Simulation summary

formula & expt. & theory & lattice constant a [angstrom] & unit-cell parameter c [angstrom] & mass density [g/cc] & average nearest-neighbor distance [angstrom] & min. As–1NN distance [angstrom] & longest As bond length in the first coordination shell [angstrom] \\
\hline
ThCr2Si2-type BaRh2As2 & a = 4.056, c = 12.797 Å (tetragonal ThCr2Si2 type, 293 K, single crystal X-ray diffraction) & r²SCAN & 4.053 & 13.03 & 7.648 & 2.644 & 2.447 & 2.447 \\